{"compound": "TlLu6Sc5O18", "space_group": "Pm", "method": "DFT-HSE06", "volume [Å³ per atom]": 12.2}
{"compound": "Au3Al", "space_group": "Pm-3m", "method": "DFT-r2SCAN", "volume [Å³ per atom]": 16.8}
{"compound": "MnNaRb3Cl6", "space_group": "R-3m", "method": "r2SCAN+U+rVV10", "volume [Å³ per atom]": 30.9}
{"compound": "CaPdCl6", "space_group": "R3", "method": "r2SCAN+rVV10", "volume [Å³ per atom]": 25.2}
{"compound": "Fe2CaS4", "space_group": "C2/c", "method": "DFT-r2SCAN", "volume [Å³ per atom]": 24.1}
{"compound": "Ba3BO3P", "space_group": "R3m", "expt.": "Ba3BO3P (P63/mmc): volume 22.13 Å³/atom (diffraction)", "method": "r2SCAN+rVV10", "volume [Å³ per atom]": 22.2}
{"compound": "calcium heptafluorotantalate (CaTaF7)", "space_group": "Imma", "method": "DFT-HSE06", "volume [Å³ per atom]": 22.7}
{"compound": "Bi2Pt2Li4Na", "space_group": "P3m1", "method": "DFT-r2SCAN", "volume [Å³ per atom]": 18.0}
{"compound": "Cd4RbP3", "space_group": "P4/mmm", "method": "r2SCAN+rVV10", "volume [Å³ per atom]": 24.9}
{"compound": "Pt3TbGe4", "space_group": "C2/m", "method": "DFT-r2SCAN", "volume [Å³ per atom]": 17.9}
{"compound": "Pb3Mn2Ru2O12", "space_group": "P-4m2", "method": "r2SCAN+rVV10", "volume [Å³ per atom]": 11.8}
{"compound": "Hg2CsCl5", "space_group": "C2/m", "method": "r2SCAN+rVV10", "volume [Å³ per atom]": 29.3}